DFT results

ordered Ga0.2Al0.8As in #82
functional: PET-OMAD-S+D3(BJ) (machine-learned potential)
remark: without LO-TO splitting
highest optical phonon frequency at Γ: 362 1/cm

1T-HfSe2 in P-3m1, +3% biaxial strain in the (0001) plane, other dimensions held
functional: LDA
lowest ω_opt(Γ) (< 0 if imaginary): 94.43 1/cm

ordered LiTa0.5Nb0.5S3 in #148, -0.5% axial strain in the [0001] direction
functional: PBEsol
average volume per atom: 18 Å³/atom

zinc-blende CuCl in #216, +1% axial strain in the [001] direction
functional: PBE+D4
average volume per atom: 19 Å³/atom
measured: unstrained CuCl (F-43m): volume = 19.90 Å³/atom (diffraction)

ordered SiAs0.5P0.5, ultrathin sheet
functional: HSE06@PBE
remark: doubtful
ionization potential: 6.0 eV

Nb3S5Se, ultrathin sheet
functional: PBEsol
ΔEf: -1.1 eV per atom

ordered Ba0.5Sr0.5TiO3 in #160
functional: rigid-ion Morse (force field)
remark: doubtful
average volume per atom: 12 Å³/atom

wurtzite ZnSe, ε_biax = -1.5% in the (0001) plane
functional: PBEsol
conduction-band effective mass: 0.10 mₑ
measured: unstrained ZnSe (F-43m): electron mass = 0.13 m_e